r²SCAN predicts that BaSr3Ti4O12 in P4/mmm has a K of 187 GPa.
r²SCAN gives Sr2WO5 in Pnma a K of 102 GPa.
r²SCAN predicts that Ag2SnF6 in P42/mnm has a K of 49 GPa.
r²SCAN predicts that delta-MoN in P63mc (remark: In frozen waves, with the same functional and other k-points, the mode nearest to the one at 33i cm⁻¹ lies at 21, so that frequency is doubtful) has a K of 344 GPa. Experimentally, MoN (P63mc) has a bulk modulus of 335 GPa (hexagonal delta, powder, synchrotron XRD in diamond-anvil cell).
r²SCAN+U predicts that SrNiF6 in R-3m has a K of 66 GPa.
r²SCAN gives Si(CN2)2 in Pn-3m a K of 112 GPa.
r²SCAN+rVV10 predicts that C8H11FeO5 in P21/m has a K of 24 GPa.
r²SCAN gives Ba3BN3 in P4/mmm a K of 61 GPa.
r²SCAN gives Ti2SnO6 in P-31m a K of 219 GPa.
r²SCAN gives tetragonal YOF in P4/nmm a K of 92 GPa.
r²SCAN predicts that CsY(BH4)4 in I41/a has a K of 8.3 GPa.
r²SCAN+rVV10 predicts that Bi2Ge2S5 in P-3m1 has a K of 39 GPa.
r²SCAN predicts that Zr4Pd2O in Fd-3m (remark: In frozen waves, with the same functional and other k-points, the mode nearest to the one at 64i cm⁻¹ lies at 51i, so that frequency is doubtful; In frozen waves, with the same functional and other k-points, the mode nearest to the one at 62 cm⁻¹ lies at 46, so that frequency is doubtful) has a K of 156 GPa.
r²SCAN gives cubic CsMgPO4·6H2O a K of 50 GPa.
r²SCAN gives Ca2NiCoN2 in Pmmm a K of 105 GPa.
r²SCAN gives Zr4Ir2N in Fd-3m a K of 195 GPa.
r²SCAN+U predicts that TaWO5 in C2/c has a K of 218 GPa.
r²SCAN gives palmierite-type Ba3Nb2O8 in R-3m a K of 70 GPa.
r²SCAN gives γ-Bi2Sn2O7 a K of 176 GPa.
r²SCAN gives Ti6Rh7Al16 in Fm-3m (remark: In frozen waves, with the same functional and other k-points, the mode nearest to the one at 67i cm⁻¹ lies at 49i, so that frequency is doubtful) a K of 153 GPa.
r²SCAN+U gives tetragonal BiFeO3 a K of 98 GPa. Measurements on BiFeO3 (R3c) find a bulk modulus of 100 GPa (powder, synchrotron XRD in a diamond anvil cell at room temperature).
r²SCAN gives Ta3Co3C in Fd-3m (remark: In frozen waves, with the same functional and other k-points, the mode nearest to the one at 104i cm⁻¹ lies at 90i, so that frequency is doubtful) a K of 209 GPa.
r²SCAN gives Zn2HfO4 in C2/m a K of 85 GPa.
r²SCAN predicts that Y3Co11B4 in P6/mmm has a K of 179 GPa.
r²SCAN predicts that Ca3V2O8 in C2/m has a K of 68 GPa. Experiment gives Ca3V2O8 (trigonal whitlockite-related, R3c) a bulk modulus of 69 GPa (296 K, high-pressure synchrotron powder XRD).